Computed values

[PBEsol+D3(BJ)] tetragonal AuCu5Ga2 in No. 139: volume = 12.4 Å³/atom
[PBEsol] PdWP2 in P63/mmc: volume = 14.8 Å³/atom
[PET-OMAD-S (machine-learned potential)] tetragonal CuS2Y in No. 113: volume = 19.8 Å³/atom [lab value: CuS2Y (Pnma): volume = 21.06 Å³/atom (diffraction)]
[rev-vdW-DF2] orthorhombic GeSi4Sn3 in No. 25: volume = 26.0 Å³/atom